ordered ZnS₀.₈Te₀.₂ in I4̄m2, No. 119, (100) surface plane, thickness t = 5.9 Å by PET-OMat-S+D3(BJ) (machine-learned potential) (remark: doubtful: the cells may differ in a second way, such as a distortion that only some of them made, so their differences needn't come from the stated change) => surface energy 0.6 J/m2
ZnSe, (110) surface plane, thickness t = 10.0 Å by PBEsol => ionization potential 5.7 eV [expt.: ionisation energy 6.82 eV ((110) face)]
NaLi2Ag2F5 in Imm2 by vdW-DF (remark: doubtful) => hole mass (harmonic mean over directions) 2.646 m_e
In₄P₂AsSb in Cm, No. 8, (010) surface plane, thickness t = 4.3 Å by PBE => electron affinity 3.4 eV